DFT results

cubic NaUO₃ (Pm-3m)
functional: LDA+U
remark: doubtful; without LO-TO splitting
ω_max(Γ): 556 1/cm

hexagonal CaMg₆Lu (P-6m2)
functional: GGA-PBEsol
remark: without LO-TO splitting
ω_max(Γ): 244 1/cm

SrZnBiH (P3m1)
functional: PET-OMat-S (machine-learned potential)
remark: without LO-TO splitting
ω_max(Γ): 1205 1/cm

rhombohedral HfTa₂NbC₃ (R3m)
functional: PET-OMat-S (machine-learned potential)
remark: without LO-TO splitting
ω_max(Γ): 683 1/cm

hexagonal Y₃Pt₂Ag₃ (P-62m)
functional: SevenNet-0 (machine-learned potential)
remark: without LO-TO splitting
ω_max(Γ): 162 1/cm

cubic FeW₃ (Fm-3m)
functional: GGA-PBEsol
remark: without LO-TO splitting
ω_max(Γ): 207 1/cm

RbCoO6I (P312)
functional: MACE-MPA-0 (machine-learned potential)
remark: without LO-TO splitting
ω_max(Γ): 613 1/cm

orthorhombic CaPbSn₂O₆ (Pmm2)
functional: SevenNet-l3i5 (machine-learned potential)
remark: without LO-TO splitting
ω_max(Γ): 711 1/cm

rhombohedral Ba₂SBr₂ (R-3m)
functional: rev-vdW-DF2
remark: without LO-TO splitting
ω_max(Γ): 198 1/cm

tetragonal WAl₈ (I4/mmm)
functional: GGA-PBEsol
remark: without LO-TO splitting
ω_max(Γ): 330 1/cm

LiScTiCoCu2Al3 (Pm)
functional: PET-OMat-S (machine-learned potential)
remark: without LO-TO splitting
ω_max(Γ): 388 1/cm

Nb6MnAl (Pm-3)
functional: HSE06
remark: without LO-TO splitting
ω_max(Γ): 320 1/cm

cubic HfO2 (Fm-3m)
functional: r²SCAN
remark: without LO-TO splitting
ω_max(Γ): 601 1/cm
expt.: HfO2 (P21/c): highest zone-centre phonon 773 cm⁻¹ (Raman scattering)

monoclinic Ba₂Sc₂O₅ (C2/m)
functional: rigid-ion Morse (force field)
remark: without LO-TO splitting
ω_max(Γ): 753 1/cm

tetragonal TaNbCo₂Al₄ (P-4m2)
functional: GGA-PBEsol
remark: without LO-TO splitting
ω_max(Γ): 385 1/cm

SnSe, two-dimensional (2D) nanosheet, under an in-plane biaxial strain of +3%
functional: SevenNet-0 (machine-learned potential)
remark: without LO-TO splitting
ω_max(Γ): 161 1/cm

MoCo4Pt (F-43m)
functional: EAM (force field)
remark: without LO-TO splitting
ω_max(Γ): 446 1/cm

ErCu2As2 (P-3m1)
functional: MACE-MPA-0 (machine-learned potential)
remark: without LO-TO splitting
ω_max(Γ): 192 1/cm

tetragonal Sc₂NiAg (P4/mmm)
functional: SevenNet-0 (machine-learned potential)
remark: without LO-TO splitting
ω_max(Γ): 232 1/cm

LiNO3 (R-3c), +1.5% uniaxial strain along [1-100]
functional: GGA-PBEsol
remark: without LO-TO splitting
ω_max(Γ): 1409 1/cm
expt.: unstrained LiNO3 (R-3c): highest zone-centre phonon 1385 cm⁻¹ (single crystal, polarized Raman spectroscopy)

tetragonal BaSr₃Pd (I4mm)
functional: HSE03
remark: without LO-TO splitting
ω_max(Γ): 124 1/cm

cubic Fe₂CoSn (F-43m)
functional: PET-OMat-S (machine-learned potential)
remark: without LO-TO splitting
ω_max(Γ): 242 1/cm

cubic Cr₃Sn (Pm-3n)
functional: BEEF-vdW
remark: without LO-TO splitting
ω_max(Γ): 289 1/cm

orthorhombic VMoB₂ (Amm2)
functional: SevenNet-0 (machine-learned potential)
remark: without LO-TO splitting
ω_max(Γ): 606 1/cm